Computed values

compound & space group & system & theory & atomic volume [Å3/atom] & observed \\
\hline
Na₃BiSe₄ & No. 65 & - & PET-OMAD-S (machine-learned potential) & 25 & - \\
HfZr₂Cu & No. 123 & - & r2SCAN & 20 & - \\
Hf & Im-3m & - & LAK & 23 & Hf (P63/mmc): volume 22.35 Å³/atom (diffraction) \\
FeAu₇ & No. 139 & - & HSE06 & 17 & - \\
Fe₂Co₅Ni & No. 139 & -2% uniaxial strain parallel to [001] & LDA & 10 & - \\
CdHg₄SeTe₄ & No. 44 & - & LDA & 32 & - \\
C₄H₁₂Al₂B₁₂Cl₁₂ & No. 14 & under an applied pressure of 3 GPa & rVV10 & 13 & C4H12Al2B12Cl12 (P21/c) at ambient pressure: volume 15.47 Å³/atom (100 K, diffraction) \\
Hf₃PdCoPtAl₃ & No. 174 & - & PET-OMat-S (machine-learned potential) & 17 & - \\